Calculated properties

Crystal, Symmetry, System, Method, Result, measured
scandium indium gallium oxide ScInGa2O6, "R3, no. 146", "Si atom occupying an In lattice site, 1 of 4 replaced", DFT-PBE, lattice constant a 5.240 Å; lattice constant c 14.04 Å; average distance from the dopant site to its 6 nearest neighbors 1.873 Å; ΔV_atom/V_atom -1.272 %, -
cadmium mercury telluride CdHg2Te3, "P3m1, no. 156", "As atom occupying a Te lattice site (next to 1 Cd and 3 Hg), 1 of 12 replaced", DFT-r2SCAN, lattice constant a 4.622 Å; lattice constant c 11.25 Å; average distance from the dopant site to its 4 nearest neighbors 2.587 Å; ΔV_atom/V_atom -2.310 %, -
rock-salt lutetium bismuthide, -, -, DFT-r2SCAN, lattice constant a 6.206 Å; theoretical density 10.67 g/cm^3; ⟨dNN⟩ 3.103 Å; min. internuclear distance 3.103 Å, a = 6.16 Å
gallium aluminum antimonide GaAl2Sb3, "Cm, no. 8", -, DFT-PBE, lattice constant a 7.615 Å; b lattice parameter 13.22 Å; lattice constant c 4.400 Å, -
Cd8S4Se3Te, "Pm, no. 6", "Cl atom occupying a Se lattice site (site 1 of 3), 1 of 6 replaced", DFT-PBE, lattice constant a 7.520 Å; b lattice parameter 4.341 Å; lattice constant c 14.42 Å; average distance from the dopant site to its 4 nearest neighbors 2.858 Å; ΔV_atom/V_atom 1.461 %, -
gallium aluminum arsenide GaAl5As6, "Cm, no. 8", -, DFT-PBE, lattice constant a 15.05 Å; b lattice parameter 4.054 Å; lattice constant c 9.670 Å, -
molybdenum disilicide, -, "(001) surface slab, ~8 Å thick", DFT-PBEsol, lattice constant a 3.194 Å; ⟨dNN⟩ 2.524 Å; vertical distance between the top and bottom atoms 6.269 Å, -
CNTaTi, "R3m, no. 160", "O atom occupying a N lattice site, x_O = 25%", DFT-r2SCAN, lattice constant a 3.093 Å; lattice constant c 15.24 Å; average distance from the dopant site to its 6 nearest neighbors 2.301 Å; ΔV_atom/V_atom 0.784 %, -
yttrium scandium nitride YSc5N6, "P2/m, no. 10", "C atom occupying a N lattice site (site 4 of 4), 1 of 12 replaced", DFT-r2SCAN, lattice constant a 5.627 Å; b lattice parameter 3.249 Å; lattice constant c 7.963 Å; average distance from the dopant site to its 6 nearest neighbors 2.303 Å; ΔV_atom/V_atom 1.000 %, -
Al5InSb6, P31m, -, DFT (LDA), lattice constant a 7.546 Å; lattice constant c 7.178 Å; theoretical density 4.599 g/cm^3; ⟨dNN⟩ 2.661 Å; min. internuclear distance 2.637 Å, -
delta-Al3Pd2, -, "Zn atom occupying an Al lattice site (6-fold site), 1 of 18 replaced", DFT-r2SCAN, lattice constant a 4.205 Å; lattice constant c 5.186 Å; average distance from the dopant site to its 6 nearest neighbors 2.580 Å; ΔV_atom/V_atom 0.014 %, -
BaSSe, "Cc, no. 9", "Br atom occupying a S lattice site, 1 of 8 replaced", DFT-PBE, lattice constant a 9.637 Å; b lattice parameter 4.952 Å; lattice constant c 9.372 Å; average nearest-neighbor distance at the doped site 2.953 Å; ΔV_atom/V_atom 1.075 %, -
As2Ga2InP, "Cm, no. 8", "Ge atom occupying a P lattice site, 1 of 5 replaced", DFT-r2SCAN, lattice constant a 7.040 Å; b lattice parameter 12.21 Å; lattice constant c 4.060 Å; average distance from the dopant site to its 4 nearest neighbors 2.487 Å; ΔV_atom/V_atom 0.824 %, -
strontium copper antimonide SrCu2Sb2, "P4/nmm, no. 129", -, DFT-PBEsol, lattice constant a 4.524 Å; lattice constant c 10.66 Å, "a = 4.516, c = 10.901 Å (CaBe2Ge2-type tetragonal, 300 K, powder XRD)"
Hf6ZrN7, C2/m, "Cl substituting for N (site 1 of 4), 7.14% Cl", DFT-r2SCAN, lattice constant a 10.79 Å; b lattice parameter 3.223 Å; lattice constant c 9.722 Å; average distance from the dopant site to its 6 nearest neighbors 2.553 Å; ΔV_atom/V_atom 3.826 %, -
sodium cobalt oxide Na3CoO3, "I-43m, no. 217", "Sn atom occupying a Co lattice site, 1 of 4 replaced", DFT-PBE, lattice constant a 9.612 Å; average distance from the dopant site to its 3 nearest neighbors 2.023 Å; ΔV_atom/V_atom 0.127 %, -
ordered Ge1.5Si1.5N4, "Imm2, no. 44", "Al atom occupying a Ge lattice site (4-fold site), 1 of 6 replaced", DFT-r2SCAN, lattice constant a 5.643 Å; b lattice parameter 5.634 Å; lattice constant c 7.996 Å; average distance from the dopant site to its 4 nearest neighbors 1.872 Å; ΔV_atom/V_atom 0.236 %, -
ordered Ge0.5Si0.5O2, "P2_1/c, no. 14", -, DFT-PBE, lattice constant a 5.169 Å; b lattice parameter 4.370 Å; lattice constant c 5.169 Å; theoretical density 5.143 g/cm^3; ⟨dNN⟩ 1.796 Å; β angle of the conventional unit cell 114.3 deg, -
dinickel germanide, "P6_3/mmc, no. 194", -, DFT-PBE, lattice constant a 4.031 Å; lattice constant c 5.095 Å; theoretical density 8.802 g/cm^3; ⟨dNN⟩ 2.401 Å; min. internuclear distance 2.327 Å, "a = 3.934, c = 5.056 Å (B8_1)"
rhombohedral lanthanum cobalt oxide, -, "Fe atom occupying a Co lattice site, 1 of 8 replaced", DFT-PBEsol, lattice constant a 5.406 Å; lattice constant c 12.94 Å; average distance from the dopant site to its 6 nearest neighbors 1.925 Å; ΔV_atom/V_atom 1.104 %, -
CaSi, -, "(001) film, about 10 Å thick", DFT-PBEsol, lattice constant a 4.479 Å; b lattice parameter 10.68 Å; ⟨dNN⟩ 2.729 Å; vertical distance between the top and bottom atoms 8.193 Å, -
bismuth(III) telluride, "R-3m, no. 166", -, PBE+D3(BJ), lattice constant a 4.387 Å; lattice constant c 30.26 Å; theoretical density 7.909 g/cm^3; ⟨dNN⟩ 3.104 Å; mean layer spacing 10.09 Å, "a = 4.39, c = 30.6 Å (tellurobismuthite), density = 7.73 g/cm³ (298 K)"
Cd2ZnCl6, P-3m1, "Ga substituting for Cd, 25% Ga", r2SCAN+D3(BJ), lattice constant a 3.710 Å; lattice constant c 17.52 Å; average distance from the dopant site to its 6 nearest neighbors 2.590 Å; ΔV_atom/V_atom -0.715 %, -
elemental mercury, "P6/mmm, no. 191", -, DFT-PBE, lattice constant a 5.617 Å; lattice constant c 3.311 Å; theoretical density 11.04 g/cm^3; ⟨dNN⟩ 3.266 Å; min. internuclear distance 3.243 Å, "Hg (solid, R-3m): density = 14.19 g/cm³ (frozen solid)"